According to GW (G0W0@PBE), ferroselite (FeSe$_2$) has a calculated smallest direct gap of 0.828 eV. At the HSE06@PBE level, zinc blende InP (-0.5% biaxial strain in the (001) plane) shows a calculated smallest direct gap of 1.117 eV. When unstrained InP (cubic (-43m), F-43m) is measured, the band gap is 1.35 eV. At the PBE0@PBE level, a sheet of Hf3S4Se2 (-0.5% uniaxial strain in its plane, at right angles to a shortest lattice vector) shows a calculated smallest direct gap of 2.697 eV. At the PBE+D3(BJ) level, BiSbS3 (space group R3m) (on the lattice of BiSbSe3) shows a calculated smallest direct gap of 0.611 eV. At the r2SCAN0 level, KBr (space group P6$_3$/mmc) shows a calculated smallest direct gap of 6.366 eV. As measured, KBr (rock salt, Fm-3m) has a band gap of 7.4 eV (mostly low-temperature values). At the HSE06@PBE level, SrPbHf$_2$O$_6$ (space group P4/mmm) (on the lattice of SrCaHf2O6) shows a calculated smallest direct gap of 4.864 eV. According to PBE0@PBE, CaIrO3-type Ga$_2$O$_3$ has a calculated smallest direct gap of 3.440 eV. Experimentally, Ga2O3 (β, monoclinic, C2/m) has a smallest direct gap of 4.76 eV. According to PBE0, GeSi2O6 (space group C2) (on the lattice of SnSi2O6) has a calculated smallest direct gap of 7.029 eV. According to PBEsol, BaPbHf$_2$O$_6$ (space group Pmm2) has a calculated smallest direct gap of 3.673 eV. At the HSE06@PBE level, SiGe (space group Cm) (-0.8% uniaxial strain along [010]) shows a calculated smallest direct gap of 1.373 eV. According to LDA, BaAl$_2$HfO$_6$ (space group R32) has a calculated smallest direct gap of 3.242 eV. According to HSE06, Zn2TeSe (space group P3m1) has a calculated smallest direct gap of 1.512 eV. Experiment gives ZnSe0.5Te0.5 (alloy, F-43m) a band gap of 2.12 eV. According to HSEsol, cubic perovskite RbPbI$_3$ has a calculated smallest direct gap of 1.907 eV. At the LDA level, SnMoS$_4$ (space group P$\bar{6}$m2) (+4.5% uniaxial strain along [0001]) (remark: doubtful: the gap is so narrow that the bands may be crossed or inverted) shows a calculated smallest direct gap of 1.137 eV. At the rev-vdW-DF2 level, Ta3NbO10 (space group Pm) shows a calculated smallest direct gap of 2.902 eV. At the PBE level, InScAl$_2$Sb$_4$ (space group Pmm2) shows a calculated smallest direct gap of 0.874 eV. At the PBE level, SnSiO$_4$ (space group C2) shows a calculated smallest direct gap of 2.448 eV. At the PBE+U level, Ca$_3$ZnF$_8$ (space group Cmmm) (-1.2% biaxial strain in the (100) plane) shows a calculated smallest direct gap of 6.412 eV. At the HSE06@PBE level, PbAl2HfO6 (space group I-42m) (at 20 GPa) shows a calculated smallest direct gap of 4.232 eV. According to r2SCAN+SOC, wurtzite AlN (space group P6$_3$mc) has a calculated smallest direct gap of 4.880 eV. As measured, it has a band gap of 6.28 eV. At the PBEsol level, wurtzite SiC shows a calculated smallest direct gap of 3.848 eV. In experiments on SiC (3C, F-43m), the smallest direct gap is 5.8 eV (X5v-X1c critical point transition, assigned with band calculation, reflectivity). At the GW (G0W0@PBE) level, B$_2$AlN$_3$ (space group Imm2) shows a calculated smallest direct gap of 4.809 eV. At the PBE level, TiPBr (space group P3m1) (-1.5% biaxial strain in the (0001) plane, other dimensions held) shows a calculated smallest direct gap of 1.156 eV. According to HSE06, a two-dimensional structure of InGaS$_2$ (+1% biaxial strain in its plane) has a calculated smallest direct gap of 2.966 eV. According to HSE06, PbWO$_5$ (space group Amm2) (on the lattice of GeWO5) has a calculated smallest direct gap of 1.842 eV. According to HSE06, In$_2$PI (space group P$\bar{6}$m2) has a calculated smallest direct gap of 1.262 eV. According to GW (G0W0@PBE), NaNO$_2$ (space group Imm2) (-3.6% biaxial strain in the (100) plane, other dimensions held) has a calculated smallest direct gap of 6.713 eV. Experiment gives unstrained NaNO2 (Imm2) an optical gap of 3.14 eV (293.15 K, optical absorption edge). According to GW (G0W0@PBE), zinc blende CdTe has a calculated smallest direct gap of 1.321 eV. As measured, it has a band gap of 1.45 eV (298 K). At the GW (G0W0@PBEsol) level, antifluorite K$_2$Te shows a calculated smallest direct gap of 3.549 eV. According to rev-vdW-DF2, Ti2Sn3S5Se5 (space group P3m1) (remark: doubtful: the gap is so narrow that the bands may be crossed or inverted) has a calculated smallest direct gap of 0.145 eV. According to GW (G0W0@PBE), Sc2GaN3 (space group Immm) has a calculated smallest direct gap of 2.763 eV. At the PBEsol level, YAl$_4$BN$_6$ (space group P3m1) shows a calculated smallest direct gap of 2.654 eV.